Calculated properties

PtNi4 in I4/m, -4.5% uniaxial strain along [110] | r2SCAN | density of states within about 0.2 eV of the Fermi energy: 1.125 states/eV per atom | spin polarization near the Fermi level: -73.29 % | largest single-site spin moment (m$_{max}$): 0.836 Bohr magnetons | ΔE vs. the undeformed cell: 16.77 meV/atom | uniaxial stress σ (positive in tension): -9.936 GPa
RuMo$_{2}$Al in Ama2, no. 40 | SCAN | density of states within about 0.2 eV of the Fermi energy: 0.682 states/eV per atom
AuSi in Immm, no. 71 | HSE06 | density of states within about 0.2 eV of the Fermi energy: 0.199 states/eV per atom | average electron speed at the Fermi level: 7.521 10⁵ m/s
LaRuAsO in P4/nmm, no. 129 | r²SCAN+rVV10 | density of states within about 0.2 eV of the Fermi energy: 0.251 states/eV per atom
In$_{3}$P$_{2}$As in P$\bar{3}$m1, no. 164, ε = +1% along [0001], all other strain components zero | optB88-vdW | density of states within about 0.2 eV of the Fermi energy: 0.521 states/eV per atom
CaPtAs in P$\bar{6}$m2, no. 187, in the LaPtAs lattice | HSEsol | density of states within about 0.2 eV of the Fermi energy: 0.391 states/eV per atom | average electron speed at the Fermi level: 6.880 10⁵ m/s
TiAg$_{3}$S$_{4}$ in P$\bar{4}$3m, no. 215, in the TiAg$_{3}$Se$_{4}$ lattice | HSE06 | density of states within about 0.2 eV of the Fermi energy: 0.474 states/eV per atom
alpha-molybdenum monoboride | vdW-DF3-opt1 | density of states within about 0.2 eV of the Fermi energy: 0.338 states/eV per atom
Bi3GaP4 in Pm | r2SCAN | density of states within about 0.2 eV of the Fermi energy: 0.210 states/eV per atom
TaN$_{2}$F$_{4}$ in P$\bar{1}$, no. 2, -1.5% uniaxial deformation along [001] | LDA | density of states within about 0.2 eV of the Fermi energy: 0.661 states/eV per atom
LaYAl2In2 in P-3m1 | mBEEF | density of states within about 0.2 eV of the Fermi energy: 0.481 states/eV per atom
BaCaIr$_{2}$Ge$_{6}$ in Amm2, no. 38, under 12 GPa pressure | HSE06 | density of states within about 0.2 eV of the Fermi energy: 0.288 states/eV per atom
rock-salt zirconium nitride, (110)-plane biaxial strain: -1.6% | HSE06 | density of states within about 0.2 eV of the Fermi energy: 0.279 states/eV per atom | average electron speed at the Fermi level: 11.73 10⁵ m/s
Au$_{4}$Ag$_{2}$ZnCd in I4/mmm, no. 139, +3% uniaxial deformation along [110] | HSE03 | density of states within about 0.2 eV of the Fermi energy: 0.241 states/eV per atom | ΔE vs. the undeformed cell: 3.370 meV/atom | uniaxial stress σ (positive in tension): 1.555 GPa
NaMgAs in P$\bar{6}$m2, no. 187 | PBEsol | density of states within about 0.2 eV of the Fermi energy: 0.062 states/eV per atom
YZrIr$_{2}$Al in I$\bar{4}$m2, no. 119, +2.4% uniaxial deformation along [001] | vdW-DF-cx | density of states within about 0.2 eV of the Fermi energy: 0.699 states/eV per atom | uniaxial stress σ (positive in tension): 3.357 GPa
Fe$_{2}$Pd$_{3}$Ni in C2/m, no. 12 | PBEsol+SOC | density of states within about 0.2 eV of the Fermi energy: 0.926 states/eV per atom | largest single-site spin moment (m$_{max}$): 3.008 Bohr magnetons | max. abs. orbital moment on a single atom: 0.061 Bohr magnetons
ScZr2N3 in P-3m1 | r2SCAN | density of states within about 0.2 eV of the Fermi energy: 0.258 states/eV per atom | direction-averaged Drude plasma frequency: 6.661 eV | ħω_p,ab: 7.194 eV | free-carrier plasma energy in the c direction: 5.440 eV | mean ρ$_{0}$ × λ over crystal directions: 9.758 10⁻¹⁶ Ω m² | in-plane ρ$_{0}$ × λ (⊥ c): 8.425 10⁻¹⁶ Ω m²
B11 TiAg in P4/nmm, no. 129 | PBEsol+SOC | density of states within about 0.2 eV of the Fermi energy: 0.491 states/eV per atom
LaNiCuSi2 in I-4m2, on the lattice of ZrNiCuSi2 | HSE06 | density of states within about 0.2 eV of the Fermi energy: 0.392 states/eV per atom
Ti3NbIn2 in P4/mmm, at 10 GPa | LDA | density of states within about 0.2 eV of the Fermi energy: 0.662 states/eV per atom
BaAg2NbS4 in I222 | PBEsol | density of states within about 0.2 eV of the Fermi energy: 0.751 states/eV per atom
MgHg3O4 in P-43m | AM05 | density of states within about 0.2 eV of the Fermi energy: 0.239 states/eV per atom
Rh$_{5}$Cd in P4/mmm, no. 123, -1.2% uniaxial deformation along [110] | HSE06 | density of states within about 0.2 eV of the Fermi energy: 0.844 states/eV per atom | ΔE vs. the undeformed cell: 1.553 meV/atom | uniaxial stress σ (positive in tension): -2.900 GPa
TaW$_{2}$MoAs$_{4}$ in Pmm2, no. 25 | vdW-DF2 | density of states within about 0.2 eV of the Fermi energy: 0.644 states/eV per atom
Nb$_{4}$SiCN$_{2}$ in Pmm2, no. 25 | HSE06 | density of states within about 0.2 eV of the Fermi energy: 0.245 states/eV per atom
HfCuPtPd in Pmmm, no. 47 | HSE06 | density of states within about 0.2 eV of the Fermi energy: 0.526 states/eV per atom | average electron speed at the Fermi level: 4.316 10⁵ m/s
In3AlN3As in Pmm2 | PBEsol | density of states within about 0.2 eV of the Fermi energy: 0.111 states/eV per atom
Heusler MnPd$_{2}$In | rVV10 | density of states within about 0.2 eV of the Fermi energy: 0.498 states/eV per atom | average electron speed at the Fermi level: 6.848 10⁵ m/s | spin polarization near the Fermi level: -22.60 % | largest single-site spin moment (m$_{max}$): 4.018 Bohr magnetons; vs measured: ordered moment = 4.3 μB (powder, for Mn, neutron diffraction)
alpha-calcium, ε = +3% along [111], all other strain components zero | PBEsol | density of states within about 0.2 eV of the Fermi energy: 1.243 states/eV per atom | average electron speed at the Fermi level: 3.717 10⁵ m/s | direction-averaged Drude plasma frequency: 4.162 eV | ħω_p,ab: 4.187 eV | free-carrier plasma energy in the c direction: 4.112 eV | mean ρ$_{0}$ × λ over crystal directions: 12.03 10⁻¹⁶ Ω m²
Sn$_{3}$Si$_{7}$ in I$\bar{4}$m2, no. 119, under 1.5 GPa pressure | PBEsol | density of states within about 0.2 eV of the Fermi energy: 0.150 states/eV per atom
Ti$_{2}$W$_{3}$C$_{2}$N$_{3}$ in P3m1, no. 156 | HSE06 | density of states within about 0.2 eV of the Fermi energy: 0.207 states/eV per atom | spin polarization near the Fermi level: -69.39 % | largest single-site spin moment (m$_{max}$): 0.513 Bohr magnetons